HSE06@PBE gives a free-standing 2D crystal of CdPb₃O₄ (under an in-plane biaxial strain of +2.4%) a calculated band gap of 2.52 eV.

r2SCAN gives monoclinic BeHgZnTe₃ (space group Cm) a mean electron effective mass of 0.12 m_e.

r²SCAN+D4 gives monoclinic Al₅PAs₄ (space group Cm) (lattice parameters set to Ga₅PAs₄ values) a hole mass (harmonic mean over directions) of 0.292 m_e.

PBE gives monoclinic Pb₄GeCSn₂ (space group Pm) a formation energy of 0.40 eV/atom.

r2SCAN gives HfSi (space group Cmmm) (on the lattice of TiSi) a density of states within about 0.2 eV of the Fermi level of 0.310 states/eV per atom.

HSEsol predicts that a free-standing 2D crystal of SnGeBi₄Te₈ (εyy = +2%, other strain components zero, y in-plane and ⊥ shortest lattice vector) (remark: doubtful: the step to a band edge, which was taken from another method's bands, may not hold here) has an ionization energy of 5.47 eV.

HSE06 predicts that a sheet of GeSnSe4 (on the lattice of ZrSnSe4) has an ionization energy of 6.47 eV.

rigid-ion Morse (force field) predicts that SnGeO4 (space group Pmn21) (-2% uniaxial strain along [100]) has a volume of 10.5 Å³/atom.

PBE gives GaAlP2 (space group P-4m2) (+1.5% biaxial strain in the (001) plane, other dimensions held) (remark: without LO-TO splitting) a highest zone-center phonon frequency of 426 cm-1.

r²SCAN+D4 gives monoclinic silver tellurite (space group C2/m) (remark: doubtful) a hole mass (harmonic mean over directions) of 1.158 m_e.

PBE+D3(BJ) gives hexagonal Al₂SeS (space group P6̄m2) a lattice constant a of 3.636 Å, a lattice constant c of 15.99 Å, a density of 2.993 g/cm³, a mean distance to the nearest neighbour of 2.382 Å, a shortest distance from S to its first shell of neighbours of 2.337 Å and a longest distance from S to its first shell of neighbours of 2.337 Å.

PBE predicts that WMo3N4 (space group P-6m2) (+3% biaxial strain in the (0001) plane) has a lattice constant a of 2.947 Å, a lattice constant c of 11.27 Å, a density of 10.34 g/cm³, a mean distance to the nearest neighbour of 2.182 Å, a shortest distance from N to its first shell of neighbours of 2.159 Å and a longest distance from N to its first shell of neighbours of 2.280 Å.

PBEsol gives monoclinic CoPd₂Ni₃ (space group C2) a formation energy of 0.08 eV/atom.

HSE06 predicts that GeSi11 (space group Pmm2) (+3% uniaxial strain along [010]) has a calculated smallest direct gap of 0.853 eV.

r2SCAN predicts that Ca3AsBr3 (space group Pm-3m) has a formation energy of -2.13 eV/atom.

PET-OMat-S (machine-learned potential) gives hexagonal InFeO₃ (space group P6₃/mmc) ((0001) biaxial strain, ε = -1%) an energy relative to the unstrained cell of 2.573 meV/atom and a mean in-plane stress, positive in tension of -3.414 GPa.

PBE gives monoclinic H₄CoO₂BrCl (space group Cm) ((010)-layered antiferromagnetic order) a volume of 14.4 Å³/atom.

PBE+D3(BJ) gives Sn4S5Se3 (space group Cm) (-1.5% uniaxial strain along [010]) a mean electron effective mass of 0.34 m_e.

PBEsol gives orthorhombic MgPb₂S₃ (space group Pmn2₁) a formation energy of -0.80 eV/atom.

PET-OMAD-S (machine-learned potential) predicts that rhombohedral PbSc₂ZrO₆ (space group R32) (at p = 4 GPa) has a volume of 12.3 Å³/atom.

PET-OMat-S (machine-learned potential) gives rhombohedral PbLi₆Sc (space group R3̄m) a shear modulus (Hill average) of 8.34 GPa, a Young's modulus (Hill average) of 22.32 GPa, an elastic constant C11 of 47.39 GPa, an elastic constant C12 of 11.87 GPa, an elastic constant C13 of 9.47 GPa and an elastic constant C33 of 50.69 GPa.

When Co (Fm-3m) is measured, the volume is 11.17 Å³/atom (diffraction). LAK gives Co (space group Fm-3m) a volume of 11.6 Å³/atom.

PBE predicts that orthorhombic Ba₂SnTiO₆ (space group Amm2) (biaxially strained by +1% in the (001) plane, cell otherwise fixed) has a calculated band gap of 2.08 eV.

Measurements on unstrained Cu2ZnSnSe4 (I-4) find a highest zone-centre phonon of 236 cm⁻¹ (powder, Raman). PET-MAD-S 1.6 (machine-learned potential) predicts that Cu2ZnSnSe4 (space group I-42m) (+0.5% biaxial strain in the (100) plane) (remark: without LO-TO splitting) has a highest zone-center phonon frequency of 215 cm-1.

MACE-MPA-0 (machine-learned potential) predicts that trigonal HfNb₂CN₂ (space group P3̄m1) has an elastic constant C44 of 151.5 GPa.

GW (G0W0 from PBE) gives HAlO2 (space group Pmn21) a calculated smallest direct gap of 8.312 eV.

PBE gives MnFePt3Ni3 (space group P-4m2) (-3% biaxial strain in the (001) plane) a strain normal to the (001) plane of 3.271 %.

SevenNet-l3i5 (machine-learned potential) predicts that tetragonal HgZn₄Te₅ (space group I4̄m2) has a bulk modulus of 43 GPa.

LDA gives ZnCl2 (space group R-3m) (remark: doubtful) a hole mass (harmonic mean over directions) of 1.520 m_e.

HSE06@PBE predicts that trigonal MgZn₅O₆ (space group P31m) ((0001) biaxial strain, ε = -0.75%) has a calculated band gap of 2.86 eV.

r²SCAN+rVV10 gives orthorhombic CuGaAl (space group Fmmm) (remark: doubtful: it includes the strain energy of another functional's geometry) a formation energy of -0.08 eV/atom.

WC gives monoclinic Sc₃InGa₂N₆ (space group C2/c) (remark: doubtful: it includes the strain energy of another functional's geometry) a formation energy of -1.22 eV/atom.